With PET-MAD-S 1.6 (machine-learned potential), we obtain for a free-standing 2D crystal of WMoNb2Se8 an E_form of -0.82 eV/atom.

With PBEsol, we obtain for ordered In0.5Ga0.5Bi (space group P-4m2, No. 115) (remark: doubtful: it includes the strain energy of another functional's geometry) an E_form of 0.04 eV/atom.

With PET-OMat-S (machine-learned potential), we obtain for SnIn (space group C2/m, No. 12) an E_form of 0.00 eV/atom.

With PBEsol, we obtain for ordered Mg0.5Zn0.5O (space group Cmmm, No. 65) an E_form of -2.07 eV/atom.

With PBEsol, we obtain for RhAsI (space group P3m1, No. 156) (remark: doubtful: it includes the strain energy of another functional's geometry) an E_form of -0.27 eV/atom.

As measured, AlN (P63mc) has a formation enthalpy of -311.1 kJ/mol (high-temperature oxide melt drop solution calorimetry). With PBE, we obtain for wurtzite aluminium nitride an E_form of -1.39 eV/atom.

Calculations on Ti5NbN6 (space group C2/m) with MACE-MPA-0 (machine-learned potential) yield an E_form of -1.65 eV/atom.

Calculations on Sc2GaIn3N6 (space group Cm, No. 8) with MACE-MPA-0 (machine-learned potential) yield an E_form of -0.60 eV/atom.

With rev-vdW-DF2, we obtain for ReAgLiI6 (space group R3, No. 146) an E_form of -0.56 eV/atom.

Calculations on InTl (space group R-3m, No. 166) with PBEsol (remark: doubtful: it includes the strain energy of another functional's geometry) yield an E_form of 0.03 eV/atom.

With LDA, we obtain for VCu3SeS3 (space group R3m, No. 160) (remark: doubtful: it includes the strain energy of another functional's geometry) an E_form of -0.64 eV/atom.

Calculations on Al4TaTi (space group Amm2, No. 38) with PBE yield an E_form of -0.30 eV/atom.

With r²SCAN, we obtain for SiP2O7 (space group P21/c) (remark: doubtful: it includes the strain energy of another functional's geometry) an E_form of -2.35 eV/atom.

Calculations on a sheet of Ge2P2Te (space group P-3m1) (1 layer) with PBE+D3(BJ) yield an E_form of 0.19 eV/atom.

Calculations on TaTiSi4 (space group F222, No. 22) with PBEsol (remark: doubtful: it includes the strain energy of another functional's geometry) yield an E_form of -0.62 eV/atom.

With r²SCAN+rVV10, we obtain for a free-standing 2D crystal of 2H-molybdenum(IV) telluride (1 monolayer) an E_form of -0.22 eV/atom.

With PBE, we obtain for Al8MoTi3 (space group Imm2, No. 44) (remark: doubtful: it includes the strain energy of another functional's geometry) an E_form of -0.36 eV/atom.

With LDA, we obtain for ordered Ga0.75Al0.25N (space group C2/m, No. 12) (remark: doubtful: it includes the strain energy of another functional's geometry) an E_form of -0.83 eV/atom.

Calculations on molybdenum monophosphide (space group P63/mmc, No. 194) with PW91 (remark: doubtful: it includes the strain energy of another functional's geometry) yield an E_form of -0.61 eV/atom.

With SevenNet-l3i5 (machine-learned potential), we obtain for KHInBP2O9 (space group P-1, No. 2) an E_form of -2.12 eV/atom.

Calculations on ordered AlAs0.5P0.5 (space group Cm, No. 8) with r²SCAN (remark: doubtful: it includes the strain energy of another functional's geometry) yield an E_form of -0.68 eV/atom.

With PBE, we obtain for a free-standing 2D crystal of ordered PdTe0.5Se1.5 an E_form of -0.26 eV/atom.

Experiment gives Au2P3 (C2/m) a formation enthalpy of -97.5 kJ/mol (298 K, relative to white phosphorus). Calculations on Au2P3 (space group C2/m, No. 12) with LDA (remark: doubtful: it includes the strain energy of another functional's geometry) yield an E_form of -0.11 eV/atom.

With SevenNet-0+D3(BJ) (machine-learned potential), we obtain for In4Si3GeO14 (space group R-3m, No. 166) an E_form of -2.14 eV/atom.